| Compound | Symmetry | Case | Functional | Remark | Result | observed |
|---|---|---|---|---|---|---|
| Al2AsSb | Pmn21 | - | PET-OMat-S (machine-learned potential) | - | softest optical mode frequency at q = 0 (negative if unstable) 61.04 cm^-1 | - |
| NaLiAsPN4 | #82 | - | PET-OMAD-S (machine-learned potential) | - | volume 11.0 Å^3/atom | - |
| intermetallic Sr4Bi3 | #220 | - | GGA-PBE | - | cell parameter a 10.22 angstrom; volumetric mass density 6.079 g/cm3; mean nearest-neighbour distance 3.421 angstrom | a = 10.101 Å (diffraction) |
| V4AlC3 MAX phase | P63/mmc | +3% biaxial strain in the (0001) plane | CHGNet 0.3.0 (machine-learned potential) | - | energy difference ΔE with respect to the unstrained lattice 15.54 meV atom⁻¹; mean biaxial stress (tension positive) 7.951 GPa | - |
| gold (Au) | - | - | GGA-PBEsol | - | average DOS within approximately ±0.2 eV of the Fermi level 0.284 states/eV per atom; average Fermi velocity 13.38 10⁵ m/s; melting temperature T_m 1115 K | melting point = 1065 °C, or 1338 K (approximate) |
| Sc2AlN3 (scandium aluminum nitride) | #164 | - | PW91+SOC | - | calculated lowest direct band-gap energy E_dir 1.864 eV | - |
| disilicon dinitride oxide (Si2N2O) | #36 | -1.5% biaxial strain parallel to (010) | GGA-PBE | doubtful | m_h* (harmonic average over directions) 2.842 m₀; energy difference ΔE with respect to the unstrained lattice 5.731 meV atom⁻¹ | - |
| cubic perovskite calcium zirconium oxide | - | at a pressure of 6 GPa | PBE0@PBE | - | calculated electronic band gap 6.01 eV | - |
| InAl2As2Sb | #44 | -0.8% uniaxial strain parallel to [010] | DFT-LDA | - | energy difference ΔE with respect to the unstrained lattice 0.462 meV atom⁻¹; tension-positive uniaxial stress -0.734 GPa | - |
| Ga4Al4NP7 | #8 | - | PET-OMAD-S (machine-learned potential) | without LO-TO splitting | ω_max(Γ) 576 cm^-1 | - |
| intermetallic Fe2Co3Ag3 | #99 | - | DFT-LDA | - | net magnetic moment μ 1.23 Bohr magnetons per atom | - |
| CaMgTe2Se8 | #82 | at a pressure of 4 GPa | GGA-PBEsol | - | volume 24.0 Å^3/atom | - |
| intermetallic Mn2PtPd | #47 | +3.6% uniaxial strain parallel to [100] | GGA-PBEsol | - | maximum site-projected spin moment 3.615 μ_B; energy difference ΔE with respect to the unstrained lattice 9.238 meV atom⁻¹; tension-positive uniaxial stress 5.673 GPa | unstrained Mn2PtPd (L1_0 (CuAu-I type), Pt/Pd disordered, P4/mmm): ordered moment = 4.093 μB (for Mn, 296 K, neutron powder diffraction) |
| In3Al4P4As3 | #160 | - | r²SCAN+D3(BJ) | - | electron band mass 0.35 m₀ | - |
| iron (Fe) | #139 | - | GGA-PBE | - | volume 10.8 Å^3/atom | Fe (Im-3m): volume = 11.84 Å³/atom (diffraction) |
| clinopyroxene calcium magnesium metasilicate | - | -1.5% uniaxial strain parallel to [010] | GGA-PBE | - | calculated lowest direct band-gap energy E_dir 5.044 eV | - |